Benchmark for Li3V6O13 (C2/m)

Volume. Calculations give 11.09 Å³/atom with PBE+U. Measurements give 10.53 Å³/atom (295 K, diffraction).